According to r2SCAN+D3(BJ), an ultrathin sheet of CdS2Sn (space group No. 160) (3 layers) has a calculated band gap of 0.37 eV.
According to PBE+D3(BJ), a neutral H interstitial in HfS2 (space group P63mc) (24-atom cell, Hf-rich) has a formation energy of 0.74 eV.
According to SevenNet-0 (machine-learned potential), the (11-20) surface of TaNbN2 (space group P-6m2) (8.8 Å film) has a surface energy of 2.02 J/m2.
At the r²SCAN level, Sc4InN5 (space group R-3m) shows a calculated widest gap near the Fermi level of 0.846 eV and a calculated gap between filled and empty levels of 0.846 eV.
At the SevenNet-l3i5+D3(BJ) (machine-learned potential) level, MgZnGa3AlO8 (space group R3m) shows a bulk modulus of 177 GPa.
According to r2SCAN+D3(BJ), P substituting for S (site 3 of 3) in W2S3Se (space group Cm) (1 in 18) has a lattice constant a of 12.53 Å, a lattice constant b of 3.214 Å, a lattice constant c of 5.561 Å, a mean distance from the doped site to its 3 nearest neighbours of 2.416 Å and a change in volume per atom of -0.787 %.
According to GGA-PBEsol, CaCdAsBr (space group P-6m2) has a volume of 29.8 Å³/atom.
At the GGA-PBE level, a (100) slab of MnP-type CrP (10.7 Å film) (remark: doubtful) shows a surface energy of 2.48 J/m2.
At the GGA-PBEsol level, a (110) slab of zinc-blende SZn (space group No. 216) (5.7 Å film) shows an electron affinity of 3.68 eV. Experimentally, it has an electron affinity of 3.8 eV ((110) face, photoemission ionisation energy minus band gap).
At the GGA-PBEsol level, the point defect V_Ba (q = 0) in perovskite BaO3Sn (40-atom cell, from the pure elements) shows a formation energy of 9.03 eV.
According to LDA, a neutral Se vacancy in Zr2Ge2SeS (space group P4mm) (24-atom cell) has a mean outward shift of the defect site's first shell of neighbours of -0.011 Å and a largest shift of a host atom of 0.060 Å.
At the GGA-PBE level, BiF4Na (space group No. 166) (remark: doubtful) shows a hole mass (harmonic mean over directions) of 3.528 m_e.